DFT results

Mo4AlSiN2 in #187 by LDA (remark: doubtful: it includes the strain energy of another functional's geometry) → formation enthalpy -0.5 eV per atom
ordered Rb2Se0.5Te0.5 in #166 by HSE06 → calculated band gap E_g 2.6 eV
Ca2HgO3 in #166 by r²SCAN+D3(BJ)-ATM → reciprocal of the direction-averaged inverse hole effective mass 1.134 m_e
Sc2Ru3Sn in #65 by PBEsol → intrinsic resistivity at 300 K 13 μΩ-cm
IrAuCu2 in #160 by r²SCAN+rVV10 → volume per atom 14 Å^3/atom
Ta2NbWO6 in #146 by r2SCAN (remark: doubtful: the cell and its end members may not have kept one structure) → mixing enthalpy with respect to R3 Nb3WO6 and R3 Ta3WO6 -6.533 meV per atom
InAl4N2Sb3 in #160 by PET-OMat-S (machine-learned potential) → elastic constant C11 -43.64 GPa, elastic constant C12 158.2 GPa, elastic constant C13 43.00 GPa, elastic constant C33 129.1 GPa, elastic constant C44 20.72 GPa
Rb2CrH5 in #123 by PBEsol (remark: not the ground state) → volume per atom 17 Å^3/atom
BaSrH3I in #12 by r2SCAN → volume per atom 22 Å^3/atom
InAl3SbAs3 in P3m1 by HSE06 → calculated band gap E_g 1.2 eV
Ti3TaNb2W3Al3 in #44 by HISS+SOC → volume per atom 16 Å^3/atom
BaRh2O6 in P-31m by PBEsol → DOS within ~0.2 eV of E_F 0.685 states/eV per atom, Hill-averaged shear modulus G_H 33.48 GPa, modulus of elasticity (Hill average) 89.69 GPa, elastic constant C11 198.7 GPa, elastic constant C12 122.0 GPa, elastic constant C13 51.61 GPa
YIn4As5 in I-4m2 by PET-OMat-S (machine-learned potential) → volume per atom 31 Å^3/atom
Cs2TaOBr4Cl in #107 by r2SCAN (remark: doubtful) → reciprocal of the direction-averaged inverse hole effective mass 1.144 m_e
KH2PO3S in Cm by MS0 → volume per atom 15 Å^3/atom [observed: volume = 14.40 Å³/atom (293 K, diffraction)]
WNb2C2Si in #194 by PBEsol → DOS within ~0.4 eV of E_F 0.540 states/eV per atom, Hill-averaged shear modulus G_H 116.5 GPa, modulus of elasticity (Hill average) 303.6 GPa, elastic constant C11 379.1 GPa, elastic constant C12 192.1 GPa, elastic constant C13 204.0 GPa